HfZr₃C₃N (space group R3m) (+2.4% biaxial strain in (0001), no Poisson relaxation) was studied in AM05, where its DOS within ~0.2 eV of EF equals 0.159 states/eV per atom. TaWO₄ (space group P6̄m2) (-1.5% (0001) biaxial strain) was studied in r2SCAN+SOC, where its DOS within ~0.2 eV of EF equals 0.474 states/eV per atom. Within DFT-LDA, monoclinic CoGe is found to have a DOS within ~0.2 eV of EF of 0.549 states/eV per atom. PrBi₂O₄I (space group P4/mmm) (-0.5% axial strain in the [100] direction) was studied in DFT (PBEsol), where its DOS within ~0.2 eV of EF equals 1.047 states/eV per atom, its degree of spin polarisation around EF equals 97.02 %, its highest spin moment of any atom equals 1.795 μ_B, its strain-induced change in total energy equals 0.146 meV per atom and its uniaxial stress (tension positive) equals -0.557 GPa. ZrSnTe₄ (space group P4̄m2) was studied in LAK, where its DOS within ~0.2 eV of EF equals 0.449 states/eV per atom. GaVGe₂ (space group R3m) (at 1 gigapascals) was studied in DFT-LDA, where its DOS within ~0.2 eV of EF equals 0.667 states/eV per atom and its average Fermi velocity equals 4.419 10⁵ m/s. rock-salt CrN (space group Fm3̄m) was studied in r2SCAN+rVV10 (remark: not the ground state), where its DOS within ~0.2 eV of EF equals 0.487 states/eV per atom, its average Fermi velocity equals 2.158 10⁵ m/s, its degree of spin polarisation around EF equals 83.49 % and its highest spin moment of any atom equals 2.477 μ_B. In the lab, CrN (Fm-3m) shows an ordered moment of 2.4 μB (for Cr, in the orthorhombic phase below the Néel point, by neutron diffraction). Y₄PSe₃ (space group Pm3̄m) was studied in WC, where its DOS within ~0.2 eV of EF equals 0.400 states/eV per atom. Within DFT (PBE), PbSi2CGe2 (space group Imm2) is found to have a DOS within ~0.2 eV of EF of 0.378 states/eV per atom. Pt₂GeSi (space group Pmc2₁) (+1% (001) biaxial strain) was studied in DFT (PBE), where its DOS within ~0.2 eV of EF equals 0.263 states/eV per atom, its strain-induced change in total energy equals 2.316 meV per atom and its average in-plane stress (σxx + σyy)/2 (tensile > 0) equals 2.206 GPa. Within r2SCAN+D3(BJ)-ATM, CuBiH₄ (space group Cmmm) (at 2 gigapascals) is found to have a DOS within ~0.2 eV of EF of 0.183 states/eV per atom. Ti₃NbSi₂Ge₂ (space group Pmmm) (at 4 gigapascals) was studied in DFT (PBE), where its DOS within ~0.2 eV of EF equals 0.600 states/eV per atom. CaWO₃ (space group Pm3̄m) (at 6 gigapascals) was studied in rSCAN, where its DOS within ~0.2 eV of EF equals 0.311 states/eV per atom. Within DFT (PBE), GeSb₂Se₄ (space group R3̄m) (+1.5% biaxial strain in (0001), no Poisson relaxation) (remark: doubtful) is found to have a DOS within ~0.2 eV of EF of 0.341 states/eV per atom. TiTaW₂ (space group Cmm2) was studied in WC, where its DOS within ~0.2 eV of EF equals 1.116 states/eV per atom and its average Fermi velocity equals 3.650 10⁵ m/s. Si2CrMo2N5 (space group R3m) was studied in DFT (PBE) (remark: not the ground state), where its DOS within ~0.2 eV of EF equals 0.516 states/eV per atom and its highest spin moment of any atom equals 0.000 μ_B. Within r2SCAN meta-GGA, Pt₃Cd₃Ga₂ (space group Pmm2) (at 16 gigapascals) is found to have a DOS within ~0.2 eV of EF of 0.304 states/eV per atom. MoZrN2 (space group P-6m2) (on the lattice of HfZrN2) was studied in r2SCAN meta-GGA, where its DOS within ~0.2 eV of EF equals 0.634 states/eV per atom. Within revPBE, SnSb₂S₂Te₂ (space group I4̄m2) (remark: doubtful) is found to have a DOS within ~0.2 eV of EF of 0.350 states/eV per atom. HfZr₃TiN₅ (space group Cm) was studied in DFT (PBEsol), where its DOS within ~0.2 eV of EF equals 0.360 states/eV per atom. Within DFT (PBEsol), RhCu₃ (space group Cmmm) (-0.75% (001) biaxial strain) is found to have a DOS within ~0.2 eV of EF of 0.710 states/eV per atom, an average Fermi velocity of 3.936 10⁵ m/s, a strain-induced change in total energy of 1.369 meV per atom and an average in-plane stress (σxx + σyy)/2 (tensile > 0) of -2.058 GPa. Ag (space group Fm-3m) was studied in BLYP, where its DOS within ~0.2 eV of EF equals 0.277 states/eV per atom, its average Fermi velocity equals 14.29 10⁵ m/s, its ħω_p (directional average) equals 8.898 eV and its direction-averaged ρλ equals 9.068 10⁻¹⁶ Ω m². Measurements on it find a plasma energy of 9.01 eV. HfC (space group P6₃/mmc) was studied in DFT (PBE), where its DOS within ~0.2 eV of EF equals 0.086 states/eV per atom, its ΔE relative to the B1 phase equals 270.1 meV per atom, its G_Hill equals 72.08 GPa and its Hill-averaged Young's modulus equals 191.9 GPa. Measurements on HfC (Fm-3m) find a Young's modulus of 410 GPa (reference value at or below room temperature). Measurements on HfC (NaCl type, Fm-3m) find a shear modulus of 182 GPa (298 K, sample density 11.94 g/cm3, not fully dense). AlB2-type VB2 (space group P6/mmm) was studied in LDA+SOC, where its DOS within ~0.2 eV of EF equals 0.413 states/eV per atom and its average Fermi velocity equals 4.851 10⁵ m/s.